Computed values

PbMg2S3 in P-3m1, +2% biaxial strain parallel to (0001); rMGGAC; calculated smallest valence-to-conduction band gap at the same k-point 2.471 eV
In2Sr3O6 in I4/mmm; HSE06 hybrid DFT; average volume per atom 16 A^3/atom
Re3N in P-6m2; HSE06 hybrid DFT; frequency of the lowest Γ-point optical mode (negative values denote imaginary frequencies) 133.3 cm-1
VSiW in I4mm; DFT (PBEsol); ΘD (elastic) 428.2 K
Sc2Te in I4/mmm; r2SCAN meta-GGA; heat of formation -0.9 eV/atom
InPdSb in Fmmm; DFT (PBEsol) (remark: without LO-TO splitting); maximum zone-center phonon frequency (no LO-TO splitting) 179 cm-1
Al2CuNi in R3m; DFT (PBEsol) (remark: without LO-TO splitting); maximum zone-center phonon frequency (no LO-TO splitting) 345 cm-1
WBa3O6 in C2/m; PET-OMat-S (machine-learned potential); Voigt–Reuss–Hill shear modulus 21.33 GPa; Young's modulus (Voigt–Reuss–Hill average) 59.32 GPa; ν (Hill average) 0.391; longitudinal wave speed cL in a polycrystal 4.283 km/s; transverse elastic wave velocity in the polycrystal 1.814 km/s; ΘD (elastic) 234.2 K
Ga2InYN4 in I-4, -1.2% biaxial strain parallel to (001); DFT (PBEsol); average volume per atom 14 A^3/atom
ScKPo2 in P6_3/mmc; DFT (PBEsol); frequency of the lowest Γ-point optical mode (negative values denote imaginary frequencies) 24.11 cm-1
double perovskite La2MgGeO6, uniaxial strain ∥ [11-20]: +2%; r2SCAN meta-GGA; calculated smallest valence-to-conduction band gap at the same k-point 4.810 eV
BiSeBr in P2_1/m, [010]–[100] shear strain: +2.25%; r²SCAN-L; calculated smallest valence-to-conduction band gap at the same k-point 1.856 eV [experimental value: BiSeBr (Pnma): smallest direct gap = 1.54 eV (film, room-temperature photoluminescence peak)]
AlGa3P2As2 in Pmm2, at p = 1 GPa; DFT-LDA; average volume per atom 21 A^3/atom
In4AsBi3 in R3m, same cell size and shape as Ga4AsBi3; DFT (PBEsol) (remark: without LO-TO splitting); maximum zone-center phonon frequency (no LO-TO splitting) 239 cm-1
MgCd4S4Te in I-4m2; PET-MAD-S 1.6 (machine-learned potential); Voigt–Reuss–Hill shear modulus 16.58 GPa; Young's modulus (Voigt–Reuss–Hill average) 45.13 GPa; elastic constant C11 82.85 GPa; elastic constant C12 34.10 GPa; elastic constant C13 48.29 GPa; elastic constant C33 62.03 GPa
SnZnIn2N4 in Pm; MACE-MPA-0+D3(BJ) (machine-learned potential); average volume per atom 15 A^3/atom
Mo2Ti3Si2C7 in R3m, -0.75% biaxial strain parallel to (0001); SevenNet-0 (machine-learned potential); average volume per atom 12 A^3/atom
AgPO3 in C2/m; r²SCAN-L; calculated smallest valence-to-conduction band gap at the same k-point 0.950 eV
LuMoN3 in Ama2; DFT (PBEsol); frequency of the lowest Γ-point optical mode (negative values denote imaginary frequencies) 72.44 cm-1; mean clamped-ion dielectric constant 9.037; average κL at room temperature 5.163 W/m-K; lattice thermal conductivity (κxx + κyy + κzz)/3 at room temperature with one isotope per element 5.191 W/m-K; mean long-wavelength refractive index 3.006
zinc-blende BP, uniaxial strain ∥ [110]: +2%; r²SCAN+D3(BJ)-ATM; calculated smallest valence-to-conduction band gap at the same k-point 3.365 eV [experimental value: BP (F-43m): smallest direct gap = 4.25 eV (film, photo- and electroreflectance)]
Pb3MgSe3Te in R3m; MACE-MPA-0 (machine-learned potential); bulk modulus 24 GPa
cubic perovskite HgCsF3 in Pm-3m; DFT-LDA; calculated smallest valence-to-conduction band gap at the same k-point 3.023 eV
CuTiZr2 in P4/mmm, +3% biaxial strain parallel to (100); HSE06 hybrid DFT; calculated band gap 0.0 eV
Zn2HgCdTe4 in P3m1; DSH; calculated band gap 1.4 eV
Cd2Mg3S2Te3 in R3m, +2% biaxial strain in the (0001) plane; r2SCAN meta-GGA (remark: without LO-TO splitting); maximum zone-center phonon frequency (no LO-TO splitting) 305 cm-1
PtRh2Mo3 in P4/mmm, same cell size and shape as V3Rh2Pt; DFT-LDA; calculated band gap 0.0 eV
ordered Mg0.4Zn0.6Se in I4/mmm; DFT (PBEsol); frequency of the lowest Γ-point optical mode (negative values denote imaginary frequencies) 35.42 cm-1
YSc5N6 in P2/m; LAK; calculated band gap 0.6 eV
ordered Ba0.8Sr0.2O in I4/m, [110]–[001] shear strain: +2.25%; AK13; mean clamped-ion dielectric constant 3.648; mean long-wavelength refractive index 1.910
PbMgSnSe3 in Imm2; AM05; heat of formation -0.7 eV/atom
PdAu2Sn4 in R-3m, +2% uniaxial strain along [0001]; HISS+SOC; DOS near EF (about ±0.2 eV) 0.349 states/eV per atom; elastic strain energy 2.455 meV atom⁻¹; applied uniaxial stress (σ > 0 for tension) 1.806 GPa
CoCaLiH6 in F-43m; GW (G0W0 from HSE06); calculated band gap 4.5 eV